GFN1-xTB (tight binding) predicts that Ti6NbN7 (R-3m) (at 9 GPa) has an atomic volume of 8.2 Å^3/atom.
DFT (LDA) predicts that AgCuS (Cmcm) (at 10 gigapascals) has an atomic volume of 13.8 Å^3/atom. In experiments on AgCuS (Cmcm) at ambient pressure, the volume is 18.00 Å³/atom (diffraction).
PET-MAD-S 1.6 (machine-learned potential) predicts that GaN3ScY (P3m1) (uniaxial strain ∥ [11-20]: +1%) has an atomic volume of 11.8 Å^3/atom.
optB88-vdW predicts that HfSSe (P-3m1) (P-3m1-ordered, unlike-pair fraction 38%) has an atomic volume of 23.6 Å^3/atom.
MACE-MPA-0+D3(BJ) (machine-learned potential) predicts that MgCd2HgTe4 (Cm) has an atomic volume of 34.7 Å^3/atom.
DFT-r2SCAN gives Ge4NiRu (R-3m) an atomic volume of 16.0 Å^3/atom.
PET-MAD-S 1.6 (machine-learned potential) predicts that Ba2CCu2S (P-6m2) has an atomic volume of 20.7 Å^3/atom.
BLYP gives diamond cubic Si an atomic volume of 21.8 Å^3/atom. In experiments on Si (Fd-3m), the volume is 20.02 Å³/atom (298 K, diffraction).
DFT-PBEsol predicts that Cd3SnS2Te2 (P4/mmm) (at 1 GPa) has an atomic volume of 24.2 Å^3/atom.
DFT-PBEsol gives AlAs3Mn2 (P-6m2) an atomic volume of 16.5 Å^3/atom.
DFT-PBE gives C2N3Nb3Ta2 (Amm2) ((001) biaxial strain, ε = -1%) an atomic volume of 11.0 Å^3/atom.
DFT-PBEsol gives PtPdTe2Se2 (Pm) an atomic volume of 21.6 Å^3/atom.
DFT-PBE gives Ag2GaInS4 (I-4) (at 1 gigapascals) an atomic volume of 23.3 Å^3/atom.
Stillinger-Weber (force field) gives Cd4SSeTe2 (P3m1) an atomic volume of 29.9 Å^3/atom.
PET-OMat-S (machine-learned potential) gives Ge2PbSi (P3m1) an atomic volume of 27.2 Å^3/atom.
RPBE gives SnGeTe2 (P4/mmm) (+2% biaxial strain in the (100) plane) an atomic volume of 31.8 Å^3/atom.
DFT-PBEsol predicts that Hg-1223 (Ba2Ca2Cu3HgO8) has an atomic volume of 14.7 Å^3/atom.
DFT-PBEsol gives GaLiO2 (P41212) an atomic volume of 11.2 Å^3/atom. In experiments on GaLiO2 (Pna21), the volume is 10.75 Å³/atom (diffraction).
PET-OMat-S (machine-learned potential) predicts that FeCo2NiB2 (Cm) has an atomic volume of 8.8 Å^3/atom.
SCAN gives YNbO4 (P-4m2) (at 15 GPa) an atomic volume of 10.8 Å^3/atom. As measured, YNbO4 (C2/c) at ambient pressure has a volume of 12.22 Å³/atom (diffraction).
DFT-PBE predicts that Al2InN4Sc (I-4) ((001) biaxial strain, ε = +2%) has an atomic volume of 12.9 Å^3/atom.
DFT-r2SCAN predicts that NbSi4Ti (F222) has an atomic volume of 14.3 Å^3/atom.
optB88-vdW gives BrCa2ClH2 (P4mm) ((001) biaxial strain, ε = -2%) an atomic volume of 17.8 Å^3/atom.
PET-OMat-S (machine-learned potential) gives AlN4Sc2Y (Cm) an atomic volume of 11.7 Å^3/atom.